Simulation summary

- CaNi2As2 (I4/mmm): DFT (PBEsol) E_f -0.71 eV/atom
- trigonal InGaAl2S6 (No. 164): r2SCAN meta-GGA (remark: doubtful: it includes the strain energy of another functional's geometry) E_f -0.86 eV/atom
- MgCuPCl (P4/mmm): PBE+D3 E_f -0.39 eV/atom
- monoclinic Pt2AuAg (No. 10): DFT (PBEsol) E_f -0.03 eV/atom
- NiCoC2O6 (R-3): DFT (PBEsol) (remark: doubtful: it includes the strain energy of another functional's geometry) E_f -1.13 eV/atom
- Heusler FeCo2Ge (Fm-3m): PET-OMat-S (machine-learned potential) E_f -0.17 eV/atom [experimental value: formation enthalpy -46.39 kJ/mol (powder, 298 K, high-temperature direct synthesis calorimetry)]
- orthorhombic Pb3SnTi2O9 (No. 65): DFT (PBEsol) E_f -2.05 eV/atom
- tetragonal LaCuGa3 (No. 119): DFT (PBEsol) (remark: doubtful: it includes the strain energy of another functional's geometry) E_f -0.54 eV/atom
- orthorhombic ordered Ge0.5Si0.5O2 (No. 65): DFT (PBEsol) E_f -2.24 eV/atom
- antifluorite magnesium stannide: vdW-DF-cx E_f -0.21 eV/atom [experimental value: formation enthalpy -76.57 kJ/mol (antifluorite, 300 K)]
- Hg3ZnSeTe3 (R3m): AM05 E_f -0.25 eV/atom
- trigonal AuScAsCl (No. 156): rev-vdW-DF2 E_f -0.72 eV/atom
- MnP-type PdGe (Pnma): r2SCAN meta-GGA (remark: doubtful: it includes the strain energy of another functional's geometry) E_f -0.43 eV/atom
- GaAlP2 (R3m): PW91 (remark: doubtful: it includes the strain energy of another functional's geometry) E_f -0.55 eV/atom
- rhombohedral Zn5S2Se2Te (No. 160): revPBE (remark: doubtful: it includes the strain energy of another functional's geometry) E_f -0.57 eV/atom
- trigonal Sc2BN3 (No. 164): DFT-LDA E_f -1.22 eV/atom
- Cu2CdSiSe4 (I-4): PET-MAD-S 1.6 (machine-learned potential) E_f -0.46 eV/atom
- tetragonal Y2O3 (yttrium oxide) (No. 134): SevenNet-l3i5 (machine-learned potential) E_f -3.07 eV/atom [experimental value: Y2O3 (cubic, Ia-3): formation enthalpy -1905 kJ/mol (thermochemical tables)]
- HfWS2Se2, two-dimensional (2D) nanosheet: DFT (PBE) (remark: doubtful: it includes the strain energy of another functional's geometry) E_f -0.86 eV/atom
- monoclinic InGaAl2Sb4 (No. 8): DFT-LDA (remark: doubtful: it includes the strain energy of another functional's geometry) E_f -0.13 eV/atom
- trigonal Dy2CF2 (No. 164): SevenNet-l3i5 (machine-learned potential) E_f -2.48 eV/atom
- monoclinic BaWP2O8 (No. 12): WC (remark: doubtful: it includes the strain energy of another functional's geometry) E_f -2.35 eV/atom
- Er11Fe4P6 (C2/m): DFT (PBE) E_f -0.91 eV/atom
- tetragonal Ti10FeSb5 (No. 97): DFT (PBE) E_f -0.47 eV/atom